We ran GGA-PBE on CsCl-type LiAu [Pm-3m] and found that its D_calc is 10.90 g/cm^3, its mean nearest-neighbour distance is 2.722 Å, its lattice parameter a is 3.143 Å and its minimum nearest-neighbour distance for Au is 2.722 Å.
When HfGeSi2O8 [Pm] is calculated with GGA-PBEsol, the D_calc is 6.449 g/cm^3, the mean nearest-neighbour distance is 1.838 Å, the lattice parameter a is 4.384 Å, the lattice parameter b is 2.868 Å, the c is 8.915 Å and the conventional unit cell angle β is 90.00 deg.
We ran GGA-PBEsol on Sr3MgHF7 [Amm2] and found that its D_calc is 4.021 g/cm^3, its mean nearest-neighbour distance is 2.308 Å, its lattice parameter a is 4.004 Å, its lattice parameter b is 7.777 Å, its c is 11.17 Å and its average of the 8 shortest interatomic distances from the Mg site is 2.275 Å.
We ran GGA-PBE on wurtzite InP [P6_3mc] and found that its D_calc is 4.578 g/cm^3, its mean nearest-neighbour distance is 2.578 Å, its lattice parameter a is 4.206 Å, its c is 6.902 Å and its minimum nearest-neighbour distance for In is 2.578 Å. As measured, InP (F-43m) has a density of 4.79 g/cm³ (300 K). As measured, InP (P63mc) has a = 4.142, c = 6.801 Å (nanostructure, X-ray diffraction).
We ran GGA-PBEsol on Hf2GeNbO8 [Pmm2] and found that its D_calc is 8.474 g/cm^3, its mean nearest-neighbour distance is 1.995 Å, its lattice parameter a is 3.490 Å, its lattice parameter b is 3.528 Å, its c is 10.35 Å and its average of the 4 shortest interatomic distances from the Ge site is 1.995 Å.
When FePt [Pm-3m] is calculated with r²SCAN (remark: not the ground state), the D_calc is 14.69 g/cm^3, the mean nearest-neighbour distance is 2.641 Å, the lattice parameter a is 3.050 Å and the average of the 8 shortest interatomic distances from the Pt site is 2.641 Å. In experiments on FePt (tetraferroplatinum, P4/mmm), the density is 15.07 g/cm³.
When KBiHf2O6 [Fm-3m] is calculated with r²SCAN, the D_calc is 8.490 g/cm^3, the mean nearest-neighbour distance is 2.216 Å, the lattice parameter a is 8.186 Å and the average of the 12 shortest interatomic distances from the K site is 2.894 Å.
When TaZrSi2 [Pmc2_1] is calculated with GGA-PBE, the D_calc is 8.280 g/cm^3, the mean nearest-neighbour distance is 2.551 Å, the lattice parameter a is 3.788 Å, the lattice parameter b is 5.156 Å, the c is 6.743 Å and the average of the 7 shortest interatomic distances from the Ta site is 2.716 Å.
When SbBiSeTe2 [R3m] is calculated with PBE+D3(BJ), the D_calc is 7.193 g/cm^3, the mean nearest-neighbour distance is 3.018 Å, the lattice parameter a is 4.243 Å, the c is 29.54 Å and the average of the 6 shortest interatomic distances from the Bi site is 3.058 Å.
When CdSnAs2 [P-4m2] is calculated with r²SCAN, the D_calc is 5.576 g/cm^3, the mean nearest-neighbour distance is 2.639 Å, the lattice parameter a is 4.278 Å, the c is 6.199 Å and the minimum nearest-neighbour distance for Sn is 2.646 Å. Measurements on CdSnAs2 (chalcopyrite, I-42d) find a density of 5.72 g/cm³.
We ran GGA-PBEsol on MgZn2S3 [Imm2] and found that its D_calc is 3.423 g/cm^3, its mean nearest-neighbour distance is 2.340 Å, its lattice parameter a is 3.850 Å, its lattice parameter b is 11.58 Å, its c is 5.469 Å and its average of the 4 shortest interatomic distances from the S site is 2.364 Å.
We ran GGA-PBE on Y4Ga3BN8 [Pm] and found that its D_calc is 4.797 g/cm^3, its mean nearest-neighbour distance is 1.919 Å, its lattice parameter a is 6.746 Å, its lattice parameter b is 3.674 Å, its c is 9.607 Å and its conventional unit cell angle β is 91.16 deg.
When TiMo [P4/mmm] is calculated with GGA-PBE, the D_calc is 7.319 g/cm^3, the mean nearest-neighbour distance is 2.651 Å, the lattice parameter a is 2.651 Å, the c is 4.644 Å and the average of the 12 shortest interatomic distances from the Mo site is 2.873 Å.
When Al3GaO6 [R3] is calculated with GGA-PBE, the D_calc is 4.526 g/cm^3, the mean nearest-neighbour distance is 1.886 Å, the lattice parameter a is 4.867 Å, the c is 13.23 Å and the average of the 6 shortest interatomic distances from the Al site is 1.934 Å.
We ran GGA-PBEsol on Ag [Im-3m] and found that its D_calc is 10.65 g/cm^3, its mean nearest-neighbour distance is 2.796 Å, its lattice parameter a is 3.228 Å and its average of the 8 shortest interatomic distances from the Ag site is 2.796 Å. Experiment gives Ag (cubic, Fm-3m) a density of 10.49 g/cm³.
When TiO2 [Fd-3m] (biaxial ε∥ = -1.2%, (001) plane) is calculated with GGA-PBEsol, the D_calc is 1.837 g/cm^3, the mean nearest-neighbour distance is 1.803 Å, the d_min(O–first shell) is 1.803 Å, the maximum first-shell O–neighbour separation r_max is 1.803 Å and the lattice strain Δd/d0 of the (001) planes is 1.866 %. Measurements on unstrained TiO2 (tetragonal) find a density of 4.23 g/cm³ (298 K).
When layered LiCoO2 [R-3m] is calculated with GGA-PBEsol, the D_calc is 5.149 g/cm^3, the mean nearest-neighbour distance is 1.951 Å, the lattice parameter a is 2.815 Å, the c is 13.80 Å and the average of the 6 shortest interatomic distances from the Li site is 2.082 Å. As measured, LiCoO2 (R-3m) has a density of 5.2 g/cm³ (α-NaFeO2 type, theoretical (fully dense) value) and a = 2.82, c = 14.06 Å (layered).
When Bi2Se2ICl [Pmn21] is calculated with r²SCAN+D3(BJ), the D_calc is 6.642 g/cm^3, the mean nearest-neighbour distance is 2.836 Å, the lattice parameter a is 4.149 Å, the lattice parameter b is 8.668 Å, the c is 10.27 Å and the average of the 3 shortest interatomic distances from the Se site is 2.810 Å.
When MnZnTe2 [P-3m1] is calculated with GGA-PBEsol (remark: not the ground state), the D_calc is 6.903 g/cm^3, the mean nearest-neighbour distance is 2.819 Å, the lattice parameter a is 4.024 Å, the c is 6.440 Å and the average of the 6 shortest interatomic distances from the Te site is 2.827 Å.
When WReTe4 [P-6m2] is calculated with rev-vdW-DF2, the D_calc is 9.489 g/cm^3, the mean nearest-neighbour distance is 2.720 Å, the lattice parameter a is 3.599 Å, the c is 13.74 Å and the average of the 6 shortest interatomic distances from the W site is 2.748 Å.
We ran GGA-PBEsol on AgCuPtSn [F-43m] and found that its D_calc is 12.59 g/cm^3, its mean nearest-neighbour distance is 2.749 Å, its lattice parameter a is 6.350 Å and its average of the 8 shortest interatomic distances from the Pt site is 2.749 Å.
We ran GGA-PBE on MnCoNi2 [F-43m] and found that its D_calc is 8.295 g/cm^3, its mean nearest-neighbour distance is 2.468 Å, its lattice parameter a is 5.700 Å and its average of the 8 shortest interatomic distances from the Mn site is 2.468 Å.
When Hf5Al2C3 [R-3m] is calculated with GGA-PBEsol, the D_calc is 10.53 g/cm^3, the mean nearest-neighbour distance is 2.390 Å, the lattice parameter a is 3.253 Å, the c is 50.72 Å and the average first-shell bond length around the Hf site is 2.263 Å.
When CaHgSn2 [P4/mmm] is calculated with GGA-PBE, the D_calc is 7.498 g/cm^3, the mean nearest-neighbour distance is 3.332 Å, the lattice parameter a is 4.712 Å, the c is 4.770 Å and the average of the 12 shortest interatomic distances from the Hg site is 3.345 Å.